Calculated properties

crystal  symmetry  system  theory  result  measured
Li2O4Se  P21/c  -  PBEsol  average volume per atom 13 Å³ per atom  Li2O4Se (R-3): volume 12.41 Å³/atom (diffraction)
PtS2  P-3m1  sheet, 1 layer  PBE+D3(BJ)  conduction band minimum below the vacuum level 4.5 eV  -